First-principles data

PBE+D3(BJ) predicts that SeS₂ in C2, no. 5 (-2% biaxial strain in the (010) plane) has an ε(0) of 9.9.
DFT-PBE predicts that SnSiO4 in F-43m has an ε(0) of 4.5.
PBE+D3(BJ) gives SnO in Pmn2₁, no. 31 (+0.5% biaxial strain in the (010) plane) an ε(0) of 14.8. When unstrained SnO (tP4, P4/nmm) is measured, the static permittivity is 9.72.
DFT-PBEsol predicts that In₂GaAlN₄ in I4̄, no. 82 (-1.5% biaxial strain in the (001) plane) (remark: doubtful) has an ε(0) of 11.5.
DFT-PBE gives WN₂ in Fd3̄m, no. 227 (+1.5% uniaxial strain along [001]) (remark: doubtful) an ε(0) of 31.2.
DFT (r2SCAN) gives Sr₂MgWO₆ in I4/m, no. 87 (-3% biaxial strain in the (001) plane) an ε(0) of 18.5.
DFT-PBE gives SiC in P3m1 (-0.75% biaxial strain in the (0001) plane) an ε(0) of 10.4. In experiments on unstrained SiC (4H, P63mc), the static permittivity is 9.8 (300 K).
DFT-PBEsol gives wurtzite BeO (+1% biaxial strain in the (0001) plane, other dimensions held) an ε(0) of 7.3. As measured, unstrained BeO (P63mc) has a static permittivity of 7.35 (293 K, dielectric measurement at 2 MHz).
DFT-PBEsol gives GeSiO₄ in F4̄3m, no. 216 (at 1.5 GPa) an ε(0) of 4.3.
DFT-PBE gives ZnTe in F-43m (+1% biaxial strain in the (001) plane) (remark: doubtful) an ε(0) of 12.3. In the lab, unstrained ZnTe (F-43m) shows a static permittivity of 10.1 (300 K).
DFT-PBEsol predicts that SnSi2O6 in C2/c (+1% biaxial strain in the (100) plane) has an ε(0) of 7.1.
DFT-PBEsol predicts that AlAsO₄ in I4̄, no. 82 (-3% uniaxial strain along [001], other dimensions held) has an ε(0) of 4.3.
DFT-PBEsol predicts that HfSnO4 in P21/c (+3% uniaxial strain along [001], other dimensions held) has an ε(0) of 20.0.
DFT-PBEsol predicts that AlGa₂P₃ in I4̄m2, no. 119 has an ε(0) of 11.9.
DFT-PBEsol predicts that cubic perovskite CsCdCl₃ (+3% biaxial strain in the (001) plane, other dimensions held) has an ε(0) of 17.2.
DFT-PBE gives tetragonal PbTiO₃ (-1.2% biaxial strain in the (100) plane) an ε(0) of 35.0. In experiments on unstrained PbTiO3 (P4mm), the static permittivity is 200 (ceramic, approximate).
DFT-PBEsol gives GeC₅ in P3m1, no. 156 (+2.4% biaxial strain in the (0001) plane) an ε(0) of 8.4.
DFT-PBE predicts that Sc₄In₃N₇ in C2/m, no. 12 (-1% uniaxial strain along [010]) has an ε(0) of 49.3.
DFT-PBEsol predicts that elpasolite Cs₂AgBiBr₆ has an ε(0) of 15.0.
DFT-PBE predicts that rutile ZnF₂ in P4₂/mnm, no. 136 has an ε(0) of 8.3.
DFT (LDA) gives CaF₂ in P4₂/mnm, no. 136 an ε(0) of 6.8. As measured, CaF2 (phase not stated) has a static permittivity of 6.8 (single crystal, 303 K, as-cleaved, frequency independent 10^2 to 10^7 Hz, capacitance bridge).
RPBE predicts that BaHCl in P4/nmm has an ε(0) of 11.6.
DFT-PBEsol gives YScGaN₃ in P3m1, no. 156 an ε(0) of 50.6.
DFT (LDA) predicts that rock-salt LiCl in Fm-3m (+2% biaxial strain in the (111) plane) has an ε(0) of 11.6. In the lab, unstrained LiCl (rock-salt, Fm-3m) shows a static permittivity of 11.3.
DFT-PBEsol predicts that zinc-blende CdS in F-43m (at 2 GPa) (remark: doubtful) has an ε(0) of 9.5. Measurements on CdS (wurtzite, P63mc) at ambient pressure find a static permittivity of 10 (300 K).
DFT-PBEsol gives Ga₂O₃ in R3m, no. 160 (on the lattice of Al2O3) an ε(0) of 21.3. In experiments on unstrained Ga2O3 (β, monoclinic, C2/m), the static permittivity is 10.
DFT-PBE predicts that ScYAlN₃ in P3m1, no. 156 has an ε(0) of 44.5.
DFT-PBE gives rock-salt AgCl in Fm-3m (-3% biaxial strain in the (110) plane) an ε(0) of 15.9. As measured, unstrained AgCl (Fm-3m) has a static permittivity of 12.3 (at 2 MHz).
PBE+D3(BJ) gives CdI2-type HfS₂ (+1.6% biaxial strain in the (0001) plane, other dimensions held) an ε(0) of 30.3. Experimentally, unstrained HfS2 (CdI2 type, P-3m1) has a static permittivity of 20.5 (in the basal plane, 298 K, infrared reflectance).
DFT-PBE predicts that Na3BrI2 in P-3m1 (+2% biaxial strain in the (0001) plane) has an ε(0) of 8.5.
DFT (r2SCAN) gives Al2PAs in P3m1 (+0.75% biaxial strain in the (0001) plane) an ε(0) of 9.9.
r2SCAN+D3(BJ) gives 2H-CuGaO₂ in P6₃/mmc, no. 194 an ε(0) of 9.7.